Computed values

Formula, Space group, System, Functional, Remark, Result, lab value
MnLi4Na2Cl8, "I4/mmm, #139", -, DFT-PBE, -, density 2.201 g/cm³; mean distance to the nearest neighbour 2.621 Å; lattice constant a 7.607 Å; lattice constant c 10.75 Å; mean distance from Na to its 6 nearest neighbours 2.692 Å; mean distance from Li to its 6 nearest neighbours 2.691 Å, -
ordered In0.5Ga0.5Sb, "P3m1, #156", "(11-20) slab, 11.1 Å film", DFT (LDA), -, calculated band gap 0.84 eV, "bulk In0.5Ga0.5Sb (alloy, F-43m): band gap = 0.43 eV"
TaHfN2, "P-6m2, #187", -, DFT-PBEsol, -, volume 10.9 Å³ per atom, -
YScN2, -, "(100) film, about 8 Å thick ({110} on the underlying cubic axes), with La for the outermost Y", r2SCAN+rVV10, -, work function 2.42 eV, -
GeSi5, "I-4m2, #119", "Vac_{Si} (q = 0) (site 1 of 3), 30-atom cell", DFT-PBEsol, -, calculated gap between filled and empty levels 0.000 eV, -
FeV3Zr2, "R-3m, #166", "Sc_{Zr}, 25% Sc", DFT-PBEsol, -, lattice constant a 5.163 Å; lattice constant c 11.88 Å; mean distance from the doped site to its 16 nearest neighbours 2.997 Å; change in volume per atom -0.474 %, -
TaGaC2, "R3m, #160", "Ga_{Ta} (q = 0), 28-atom cell", DFT-PBE, "doubtful: the moment doesn't fit the electron count, so bands are partly filled on this k-mesh", net spin moment of the cell 1.113 μB; largest spin moment on one atom 0.114 μB, -
ordered Ge0.5Si0.5O2, "C2, #5", "(100) slab, 4.2 Å film", HSE06@PBE, -, electron affinity 3.50 eV, -
Nb2CO, P-6m2, "(11-20) surface, 6.0 Å film", DFT-PBE, -, surface energy 2.45 J/m², -
CaWO4, I41/a, "(001) surface, 11.5 Å film", DFT-PBE, -, electron affinity 3.66 eV, -
AlZr2N MAX phase, -, -, optB88-vdW, -, density of states within about 0.4 eV of the Fermi level 0.384 states/eV per atom, -
AlScO3, "R3c, #161", -, DFT-PBE, -, electron effective mass 3.28 electron masses, -
AlSb, -, "P_{Sb}, 1 in 16", LAK, doubtful: it includes the strain energy of another functional's geometry, substitution energy -0.55 eV, -
FeNi3, "I4/mmm, #139", "(100) slab, 3.5 Å film", DFT-PBEsol, -, surface energy 2.70 J/m², -
B6As, "R-3m, #166", "Te_{As}, 1 in 4", HSEsol, -, calculated widest gap near the Fermi level 2.600 eV; calculated gap between filled and empty levels 0.000 eV, "undoped B6As (R-3m): band gap = 3.47 eV (0 K, photoluminescence at 8-294 K)"
SnSSe, P21/m, "sheet, 1 layer", HSE06@PBE, -, calculated smallest direct gap 1.771 eV, -
CoMnB4, "Pmm2, #25", "(110) slab, 4.7 Å film", DFT (LDA), doubtful: it includes the strain energy of another functional's geometry, surface energy 2.82 J/m², -
Nb4N5, "I4/m, #87", "(001) slab, 4.3 Å film", DFT-PBE, -, density of states within about 0.2 eV of the Fermi level 0.238 states/eV per atom, -
ordered W0.6Mo0.4Si2, "Fmmm, #69", "(010) slab, 7.8 Å film", DFT-PBEsol, -, surface energy 2.68 J/m², -
SnSi3Ge4, Amm2, "neutral H interstitial, 32-atom cell, from the pure elements", PET-OMAD-S (machine-learned potential), -, formation energy 0.80 eV, -
ScAlN2, Cm, -, DFT-r2SCAN, -, lattice constant a 17.54 Å; lattice constant b 3.315 Å; lattice constant c 5.056 Å, -
VNbTaN3, "P-6, #174", "S_{N}, 11.1% S", r2SCAN+rVV10, -, density of states within about 0.4 eV of the Fermi level 0.321 states/eV per atom, -
ordered Si0.125Ge0.875, "Amm2, #38", "As_{Ge} (site 2 of 5), 1 in 28", DFT-PBE, doubtful, substitution energy 0.38 eV, -
Al2AgCo, "P4/mmm, #123", "(110) slab, 6.1 Å film", DFT-PBE, -, density of states within about 0.2 eV of the Fermi level 0.628 states/eV per atom; largest spin moment on one atom 0.656 μB, -
Al4PSb3, Pmm2, -, DFT-PBEsol, -, formation energy -0.19 eV per atom, -
Al2GaInN4, "P3m1, #156", "(11-20) slab, 4.9 Å film", DFT (LDA), -, electron affinity 4.66 eV, -
FeCo, "P2_1/m, #11", "(010) slab, 4.0 Å film", DFT-PBE, -, density of states within about 0.2 eV of the Fermi level 0.948 states/eV per atom; spin polarisation near the Fermi level -67.07 %; largest spin moment on one atom 2.765 μB, -
Pb2SnCGe2, "I-4m2, #119", "(100) slab, 6.2 Å film", DFT-PBEsol, -, density of states within about 0.2 eV of the Fermi level 0.429 states/eV per atom, -
GaP, -, "Vac_{Ga} (q = 0), 32-atom cell", DFT-PBE, "doubtful: the moment doesn't fit the electron count, so bands are partly filled on this k-mesh", net spin moment of the cell 1.888 μB; largest spin moment on one atom 0.342 μB, -
NbTaY2O8, "P2, #3", "Nb_{Y} (q = 0) (site 2 of 2), 24-atom cell", DFT-PBE, doubtful, largest spin moment on one atom 1.122 μB, -
BiCs3SbBr9, "P3m1, #156", -, MACE-MPA-0 (machine-learned potential), -, volume 41.5 Å³ per atom, -
Al4PSbAs2, "I-4, #82", "Vac_{As} (q = 0) (site 2 of 2), 32-atom cell", DFT-r2SCAN, -, net spin moment of the cell 0.999 μB; largest spin moment on one atom 0.040 μB, -